PBEsol predicts that KAlS₂ (I-4m2) has a volume of 22.2 Å³/atom. PBEsol predicts that Sr3GeO (Imma) has a volume of 25.2 Å³/atom. In the lab, Sr3GeO (Pnma) shows a volume of 25.73 Å³/atom (diffraction). SCAN+rVV10 predicts that SiO₂ (Ibam) (under 6 GPa pressure) has a volume of 10.7 Å³/atom. When SiO2 (P3221) at ambient pressure is measured, the volume is 12.54 Å³/atom (diffraction). LDA predicts that GaAl₅N₅As (R3) has a volume of 11.9 Å³/atom. PET-OMAD-S (machine-learned potential) predicts that MoCo₂Al₃ (P4/mmm) has a volume of 12.4 Å³/atom. PET-MAD-S 1.6+D3(BJ) (machine-learned potential) predicts that LaFClI (R3m) ((0001)-plane biaxial strain: +1.5%) has a volume of 27.2 Å³/atom. PBEsol gives LiPN₂ (I-42d) a volume of 9.3 Å³/atom. Measurements on it find a volume of 9.31 Å³/atom (diffraction). AM05 predicts that ScTiCu₄ZnAl (P4/mmm) has a volume of 13.7 Å³/atom.